Simulation summary

We ran r²SCAN+D3(BJ)-ATM on SrUO4 (R-3m) and found that its calculated lowest direct bandgap is 2.642 eV.

When the (100) surface of CuGe2As3 (Imm2) (4.0 Å film) is calculated with DFT-HSE06, the calculated lowest direct bandgap is 1.008 eV.

We ran DFT-HSE06 on the (001) surface of orthorhombic PbVO3Cl (Pnma) (10.7 Å thick film) and found that its calculated lowest direct bandgap is 3.223 eV. Measurements on bulk PbVO3Cl (Pnma) find a band gap of 2.25 eV (powder, diffuse reflectance).

We ran DFT-HSE06 on the (010) surface of monoclinic Pb3SSe2 (P21/m) (8.5 Å thick film) and found that its calculated lowest direct bandgap is 1.900 eV.

When the (010) surface of tetragonal Hf2Ni2AlSb (I-42d) (10.5 Å thick film) is calculated with HISS+SOC, the calculated lowest direct bandgap is 0.257 eV.

When the (110) surface of orthorhombic TlCuHfS3 (Cmcm) (3.5 Å thick film) is calculated with DFT-PBEsol, the calculated lowest direct bandgap is 0.224 eV.

We ran DFT-HSE06 on the (001) surface of alpha-Mg2C3 (9.3 Å thick film) and found that its calculated lowest direct bandgap is 1.706 eV.

When the (001) surface of tetragonal YNbO4 (I41/a) (13.6 Å film) is calculated with HSE12, the calculated lowest direct bandgap is 6.023 eV. As measured, bulk YNbO4 (C2/c) has an optical gap of 4.4 eV (luminescence excitation spectrum).